First-principles data

| Formula | Space group | Case | Method | Remark | Result | experimental value |
|---|---|---|---|---|---|---|
| L10 FeNi (110) surface | P4/mmm, #123 | 5.2 Å film | WC | - | surface energy 3.07 J/m² | - |
| Ga2Al3Sb5 | I-4m2, #119 | - | LDA | - | computed energy gap 0.67 eV | - |
| Ca2PbBr6 | - | neutral antisite Pb on the Ca sublattice in a sheet, 27-atom cell | HSEsol | - | computed largest eigenvalue gap in the neighborhood of the Fermi level 4.252 eV; computed HOMO-LUMO gap 4.252 eV | - |
| SrV3O8 (110) surface | C2/m, #12 | 4.7 Å film | LDA | doubtful: the gap is so narrow that the bands may be crossed or inverted | computed energy gap 0.08 eV | - |
| La2Cu4Ge3As | P4mm | Bi substituting for Ge (site 1 of 3), 1 in 9 | HSE06 | - | density of electronic states g(E) within roughly 0.4 eV on either side of the Fermi level 0.211 states/eV per atom | - |
| Ni8Cu | I4/mmm | (110) surface, 10.4 Å film | r2SCAN | - | density of electronic states g(E) within roughly 0.2 eV on either side of the Fermi level 1.185 states/eV per atom; spin polarization near the Fermi level -77.20 %; highest spin moment of any atom 0.848 Bohr magnetons | - |
| InGa4Sb5 | I-4 | (100) surface, 9.8 Å film | HSE06 | - | IP 4.99 eV | - |
| CdSn5Te6 | C2/m, #12 | neutral interstitial Cd, 36-atom cell, from the pure elements | HSE06 | doubtful: it includes the strain energy of another functional's geometry | formation energy E_f 1.52 eV | - |
| Cu4MnSi2S7 | P1, #1 | neutral S vacancy (site 4 of 4), 28-atom cell | PBEsol+DMFT | - | largest screened d-shell local moment in the paramagnetic phase 4.799 Bohr magnetons; largest instantaneous d-shell magnetic moment 4.820 Bohr magnetons | - |
| AgGaSTe | I212121, #24 | Ge substitutional on Ga, 12.5% Ge | TASK | - | computed largest eigenvalue gap in the neighborhood of the Fermi level 0.814 eV; computed HOMO-LUMO gap 0.000 eV | - |
| La2RhSi3 | P6/mmm, #191 | Al substitutional on Si, 1 in 12 | r2SCAN+SOC | doubtful: it includes the strain energy of another functional's geometry | ΔE_sub 0.79 eV | - |
| CaY3Pt8 | P3m1 | Cu substituting for Pt (site 2 of 4), 1 in 24 | SevenNet-0 (machine-learned potential) | - | ΔE_sub 0.64 eV | - |
| PtPdTeSe3 | Pc, #7 | - | PBEsol | - | smallest interatomic separation 2.405 angstrom | - |
| YVO4 | I41/amd | - | r2SCAN | - | atomic volume 13.3 Å³ per atom | volume 13.28 Å³/atom (diffraction) |
| PtPdSi2 (010) surface | Pmc21, #26 | 6.0 Å film | PBEsol | - | density of electronic states g(E) within roughly 0.2 eV on either side of the Fermi level 0.550 states/eV per atom | - |
| CaBi2S4 | R-3m, #166 | two-dimensional structure, 1 layer | HISS | - | electron affinity χ 4.72 eV | - |
| Ca3Cu2O4Br2 | I4/mmm, #139 | - | MGGAC | - | computed energy gap 0.00 eV | - |
| Mg2CdN2 | I4/mmm, #139 | - | r2SCAN+rVV10 | - | formation energy from the elements -0.45 eV atom⁻¹ | - |
| Ti4AuC2As | P-6m2 | neutral As-on-Au antisite, 32-atom cell | HSE06 | - | density of electronic states g(E) within roughly 0.4 eV on either side of the Fermi level 0.475 states/eV per atom | - |
| ZrNi2Ga | - | (110)-oriented film, about 8 Å thick, with In for the outermost Ga | HSE03 | - | density of electronic states g(E) within roughly 0.2 eV on either side of the Fermi level 0.457 states/eV per atom | - |
| W3Si5C8 | Cm, #8 | Al substitutional on Si (site 5 of 5), 1 in 10 | HSE06 | - | ΔE_sub 0.17 eV | - |
| LaRhGa3 (100) surface | I4mm, #107 | 8.6 Å film | r2SCAN | - | density of electronic states g(E) within roughly 0.2 eV on either side of the Fermi level 0.550 states/eV per atom | - |
| Na3Sr3Sb2Bi | - | (10-10)-oriented film, about 14 Å thick (on the ordered crystal's own axes), with Eu for the outermost Sr | HSE06 | - | net spin moment 0.78 μB per atom | - |
| ZrMn6AlSn5 | P-6m2, #187 | neutral antisite Zr on the Sn sublattice (site 1 of 4), 39-atom cell | WC | doubtful | total spin magnetic moment of the cell 36.8 Bohr magnetons | - |